Computed values

1. NbPt5Zn2 in I4/mmm: DFT (r2SCAN) volume 15.0 Å3/atom
2. L21 TaCo2Al, -2% biaxial strain parallel to (110): DFT-PBEsol volume 12.4 Å3/atom
3. Ni3Al5 in C2/m, -3% biaxial strain parallel to (001): DFT (r2SCAN) volume 12.6 Å3/atom
4. ordered In0.8Al0.2P0.6Sb0.2As0.2 in P1: PET-MAD-S 1.6 (machine-learned potential) volume 26.8 Å3/atom
5. RuO4 in C2/c, at 6 GPa: PET-MAD-S 1.6+D3(BJ) (machine-learned potential) volume 12.2 Å3/atom
6. SeS in P1, +3% biaxial strain parallel to (001): r²SCAN+D3(BJ) (remark: doubtful: it relaxed to a cell whose proportions differ from the given one's by over 8%) volume 27.3 Å3/atom
7. PtP in R-3m: r²SCAN+rVV10 volume 16.3 Å3/atom
8. UCo4In in F-43m: DFT-PBEsol volume 13.5 Å3/atom
9. In4NPSb2 in P3m1: DFT-PBEsol volume 26.8 Å3/atom
10. Cu2ZnSnS4 in Ama2, uniaxial [100] strain of +0.8%: DFT (r2SCAN) volume 20.0 Å3/atom [experiment: unstrained Cu2ZnSnS4 (I-4): volume = 20.02 Å³/atom (293 K, diffraction)]
11. Mo2RhNi5 in Amm2: DFT (r2SCAN) volume 12.0 Å3/atom
12. TaGeNi12Ga2 in I4/mmm, -3% biaxial strain parallel to (001): DFT (r2SCAN) volume 11.0 Å3/atom
13. CuNbN2 in R-3m: TM volume 12.3 Å3/atom
14. C15 PuNi2 in Fd-3m: DFT (r2SCAN) volume 14.8 Å3/atom [experiment: volume = 15.29 Å³/atom (diffraction)]
15. LiGeP in R3m: PET-OMat-S (machine-learned potential) volume 18.8 Å3/atom
16. AgNCO in R3m: OFR2 volume 14.6 Å3/atom
17. WPt5 in P4/mmm, at 4 GPa: DFT-PBEsol volume 14.9 Å3/atom
18. Zn2AsN3 in Cmc21: MACE-MPA-0 (machine-learned potential) volume 12.0 Å3/atom
19. Pb3Zn3Se4Te2 in P3m1: DFT-PBEsol volume 31.4 Å3/atom
20. C8H8Sb2Se2 in C2/c, at 3 GPa: rVV10 volume 12.0 Å3/atom
21. Ti2AuAg in Pmma: DFT (r2SCAN) volume 16.8 Å3/atom
22. Sc3TaSn2 in P-3m1: DFT-PBEsol volume 20.5 Å3/atom
23. KNaPH in P3m1, uniaxial [11-20] strain of +3%: PET-OMat-S (machine-learned potential) volume 24.1 Å3/atom
24. YLuN2 in P-3m1, at 12 GPa: MS1 (remark: doubtful: the cell isn't fully relaxed) volume 13.2 Å3/atom